{"formula": "NbWMo2Se8", "sg": "Pmm2", "case": "+1.5% equibiaxial strain in (010)", "xc": "rev-vdW-DF2", "remark": "doubtful", "density of electronic states g(E) within roughly 0.4 eV on either side of the Fermi level [states/eV per atom]": 0.282}
{"formula": "AgNO3", "sg": "R3m", "xc": "GW (G0W0 from PBE)", "computed lowest direct band-gap energy E_dir [eV]": 4.754}
{"formula": "PbAl2TiO6", "sg": "I-42m", "case": "at a pressure of 10 GPa", "xc": "AM05", "hole effective mass (harmonic mean over directions) [m₀]": 0.761}
{"formula": "beta-tin Ge", "xc": "r²SCAN", "remark": "doubtful: it includes the strain energy of another functional's geometry", "ΔE relative to the 2H diamond structure [meV atom⁻¹]": 331.7}
{"formula": "ordered W0.5Mo0.5O3", "sg": "I4/mmm", "case": "+1.5% equibiaxial strain in (100), other strain components zero", "xc": "DFT-LDA", "remark": "doubtful: the gap is so narrow that the bands may be crossed or inverted", "computed lowest direct band-gap energy E_dir [eV]": 0.080}
{"formula": "FeCoB2", "sg": "Pmc21", "xc": "DFT-LDA", "net spin moment [Bohr magnetons per atom]": 0.2}
{"formula": "NbMoN2", "sg": "P-6m2", "case": "-1% equibiaxial strain in (0001)", "xc": "PW91", "volume per atom [Å3/atom]": 10}
{"formula": "ordered Ge0.5Sn0.5C", "sg": "P-6m2", "xc": "rev-vdW-DF2", "formation energy from the elements [eV/atom]": 1.2}
{"formula": "CdS", "sg": "P63/mmc", "xc": "HSE", "computed lowest direct band-gap energy E_dir [eV]": 1.787, "observed": "CdS (P63mc): band gap 2.42 eV"}
{"formula": "Ag2PbPI", "sg": "P3m1", "xc": "rev-vdW-DF2", "Debye temperature derived from elastic moduli [K]": 163.8}
{"formula": "EuCaHfTiO6", "sg": "F-43m", "xc": "GGA-PBE", "net spin moment [Bohr magnetons per atom]": 0.7}
{"formula": "AgPt3B", "sg": "P6/mmm", "xc": "PW91", "formation energy from the elements [eV/atom]": -0.2}